Formula & Space group & System & Method & Cell volume per atom [Å^3/atom] & expt. \\
\hline
SiSn & Amm2 & - & r²SCAN & 27 & - \\
CuAu-ordered Ga2PAs & - & - & SevenNet-l3i5+D3(BJ) (machine-learned potential) & 21 & - \\
GaInTe2 & R-3m & - & r²SCAN+rVV10 & 27 & - \\
copper antimony disulfide & R3m & - & GGA-PBEsol & 21 & CuSbS2 (Pnma): volume 20.70 Å³/atom (diffraction) \\
Ni2InSb & P-6m2 & - & SevenNet-0 (machine-learned potential) & 17 & - \\
cubic perovskite CrCaO3 & - & at 2.5 GPa & GGA-PBE & 11 & - \\
tantalum pentoxide & Pmmn & -0.5% biaxial strain in the (100) plane & CHGNet 0.3.0+D3(BJ) (machine-learned potential) & 14 & unstrained Ta2O5 (Pmmm): volume 12.73 Å³/atom (diffraction) \\
Sc3InO6 & Pm & at 8 GPa & rev-vdW-DF2 & 12 & - \\
Pb3S2Se & I4/mmm & +1% biaxial strain in the (001) plane & LDA & 26 & - \\
W4Mo3 & Fmm2 & -1% uniaxial strain along [010] & rSCAN & 16 & - \\
YSiGeNbS8 & I-4m2 & - & LDA & 21 & - \\
TaZrSi2 & Pmmn & - & PET-OMAD-S (machine-learned potential) & 17 & - \\